Computed values

At the GW (G₀W₀@PBEsol) level, W2S3Te (P3m1, #156) shows a calculated VBM–CBM gap of 0.94 eV. At the HSE06@PBE level, β-Li3PO4 (+2.4% [001] uniaxial strain) shows a calculated direct gap Eg,dir of 7.668 eV. When unstrained Li3PO4 (Pnma) is measured, the optical gap is 8.16 eV (single crystal, 293 K, optical absorption edge at K = 100 cm-1). According to r2SCAN+D3(BJ), alpha-BeBr2 has a calculated VBM–CBM gap of 5.95 eV. At the DFT (PBE) level, Ag2In (Pmm2, #25) (biaxial ε∥ = -1.2%, (100) plane) (remark: doubtful) shows a strain energy of 1.909 meV/atom. At the SevenNet-l3i5 (machine-learned potential) level, FeTaS4 (Cmmm) (+1% biaxial strain in the (001) plane) shows a mean atomic volume of 17.7 Å³/atom. At the DFT (PBE) level, hcp Re (P63/mmc) shows a DOS near EF (about ±0.2 eV) of 0.810 states/eV per atom. According to DFT (PBE), L12 TiZn3 (Pm-3m, #221) has a mean atomic volume of 15.0 Å³/atom. Experiment gives it a volume of 15.20 Å³/atom (diffraction). At the GFN1-xTB (tight binding) level, Nb shows a mean atomic volume of 19.1 Å³/atom. As measured, it has a volume of 18.56 Å³/atom (diffraction). According to HSE06@PBE, PbAlS2F (P4/mmm, #123) (+6.75% [001]/[100] shear strain) has a calculated direct gap Eg,dir of 1.158 eV. At the r2SCAN meta-GGA level, Ge3Si (P-6m2, #187) shows a softest optical mode frequency at q = 0 (negative if unstable) of 50.70 cm⁻¹. At the SevenNet-0 (machine-learned potential) level, FeCl2 (Pnn2, #34) (remark: doubtful: it relaxed to a cell whose proportions differ from the given one's by over 8%) shows an E_f of -0.71 eV atom⁻¹. When FeCl2 (R-3m) is measured, the formation enthalpy is -341.79 kJ/mol (298.15 K). At the DFT (PBEsol) level, SrNi5 (P6/mmm, #191) (with the lattice vectors of LaNi5) shows an average distance from each atom to its closest neighbor of 2.491 Å and a mean bond length between the Sr site and its 18 nearest neighbours of 3.045 Å.